DFT results

Crystal, Symmetry, Case, measured, Functional, Volume per atom [Å3/atom]
TlAlBi2, P4/mmm, -, -, GGA-PBE, 29.2
trigonal MoSeS, "P-3m1, no. 164", -1.6% biaxial strain in the (0001) plane, -, r²SCAN+D3(BJ), 18.6
KGaSe2, I-42d, -, -, GGA-PBEsol, 28.4
rhombohedral PdCoSe₂, "R-3m, no. 166", -, -, PET-OMat-S (machine-learned potential), 18.6
BaTiO3, Amm2, -, volume = 12.87 Å³/atom (diffraction), GGA-PBE, 13.5
tetragonal SrRuO₃, "I4/mcm, no. 140", -3% biaxial strain in the (001) plane, unstrained SrRuO3 (Pnma): volume = 12.08 Å³/atom (diffraction), r2SCAN meta-GGA, 11.8
InAs, -, -, volume = 27.79 Å³/atom (diffraction), PBE+D3, 28.7
rhombohedral InBN₂, "R3m, no. 160", -, -, PET-OMat-S (machine-learned potential), 10.8